We ran DFT-LDA on B/Y co-substituted wurtzite AlN with cation-site fractions of 12.5% B and 12.5% Y (stress-free, one quasi-random Al36B6Y6N48 cell) (remark: not checked against measurements) and found that its a lattice parameter is 3.154 Å and its c-axis length is 4.895 Å.

We ran GGA-PBEsol on the 4-formula-unit perovskite SrTiO₃ cell containing 1 Ca in place of Ti and 1 vacant O site (lowest arrangement found, stress-free, space group Cm, pseudocubic axes a ≤ b ≤ c) (remark: not checked against measurements; the perovskite cell is partly reconstructed) and found that its unit cell parameter a is 3.886 Å, its length of lattice vector b is 3.900 Å, its cell length c is 4.178 Å, its volume per formula unit is 63.29 Å^3, its average bond angle at the anions bridging octahedra is 160.0 deg and its maximum lattice angle deviation from 90° is 1.8 deg.

When CaHfO₃ perovskite ((001) film at -1% biaxial strain, space group P21/m, pseudocubic axes a ≤ b) is calculated with r2SCAN+rVV10 (remark: not checked against measurements), the unit cell parameter a is 3.937 Å, the length of lattice vector b is 3.937 Å, the cell length c is 4.005 Å, the volume per formula unit is 62.03 Å^3, the average bond angle at the anions bridging octahedra is 145.6 deg and the maximum lattice angle deviation from 90° is 1.9 deg.

When pyrite-type RhSe₂ is calculated with r²SCAN, the unit-cell parameter a is 6.050 Å. Experiment gives it a = 6.002 Å (pyrite).

We ran r²SCAN on polar Pca2₁ HfO₂ with cation-site fractions of 12.5% In and 12.5% Nb (stress-free, one quasi-random Hf24In4Nb4O64 cell) (remark: not checked against measurements) and found that its a lattice parameter is 5.260 Å, its unit-cell dimension along the b axis is 5.020 Å and its c-axis length is 5.064 Å.

We ran DFT-LDA on B-substituted wurtzite GaN (4.17% cation-site substitution) ((0001) film at -1% biaxial strain, one quasi-random Ga46B2N48 cell) (remark: not checked against measurements) and found that its a lattice parameter is 3.095 Å and its c-axis length is 5.125 Å.

We ran RPBE on Heusler LuAu₂In and found that its unit-cell parameter a is 7.008 Å. As measured, LuAu2In (Fm-3m) has a = 6.822 Å (diffraction).

We ran r2SCAN+rVV10 on AlN with dual cation substitution by Mg (4.17%) and Ta (2.08%) in the layered-hexagonal (h-BN-type) phase, layers held planar (stress-free, one quasi-random Al45Mg2TaN48 cell) (remark: not checked against measurements) and found that its a lattice parameter is 3.307 Å and its c-axis length is 4.154 Å.

When C1 P1 V3 (Cmcm, orthorhombic) (axes a < c < b) is calculated with r²SCAN, the unit-cell parameter a is 3.109 Å, the length of lattice vector b is 9.623 Å and the unit cell dimension c is 7.478 Å.

When ordered Mg₀.₆₂₅Hg₀.₃₇₅ (P6₃/mcm, hexagonal) is calculated with r²SCAN, the unit-cell parameter a is 8.223 Å and the unit cell dimension c is 5.885 Å. Measurements on it find a = 8.26, c = 5.93 Å (D8_8 type).

When rutile TiO₂ with 1 Mg substituting for Ti and 1 Mg interstitial per 16 formula units (lowest arrangement found, stress-free, space group Cm, the ideal rutile cell's axes a ≤ b) is calculated with DFT-LDA (remark: not checked against measurements; the rutile cell can't hold a distortion that may lower it), the unit cell parameter a is 4.571 Å, the length of lattice vector b is 4.667 Å, the cell length c is 2.916 Å, the volume per formula unit is 31.10 Å^3 and the maximum lattice angle deviation from 90° is 0.9 deg.

We ran r2SCAN+rVV10 on polar orthorhombic (Pca21) HfO2 with Sc on 12.5% of the cation sites and compensating vacancies on 3.12% of the O sites ((111) film at 0% biaxial strain, one quasi-random Hf28Sc4O62 cell) (remark: not checked against measurements) and found that its a lattice parameter is 5.198 Å, its unit-cell dimension along the b axis is 5.035 Å and its c-axis length is 5.066 Å.

When wurtzite AlN with Ti on 2.08% of the cation sites and C on 2.08% of the anion sites (stress-free, one quasi-random Al47TiCN47 cell) is calculated with DFT-LDA (remark: not checked against measurements), the a lattice parameter is 3.097 Å and the c-axis length is 4.943 Å.

We ran r2SCAN+rVV10 on wurtzite AlN with Gd on 8.33% of the cation sites ((0001) film at -2% biaxial strain, one quasi-random Al44Gd4N48 cell) (remark: not checked against measurements) and found that its a lattice parameter is 3.105 Å and its c-axis length is 5.103 Å.

When polar orthorhombic (Pca21) ZrO₂ with Ti on 6.25% of the cation sites (stress-free, one quasi-random Zr30Ti2O64 cell) is calculated with r²SCAN (remark: not checked against measurements), the a lattice parameter is 5.288 Å, the unit-cell dimension along the b axis is 5.053 Å and the c-axis length is 5.084 Å.

When B-substituted wurtzite AlN (4.17% cation-site substitution) ((0001) film at +2% biaxial strain, one quasi-random Al46B2N48 cell) is calculated with r²SCAN (remark: not checked against measurements), the a lattice parameter is 3.148 Å and the c-axis length is 4.889 Å.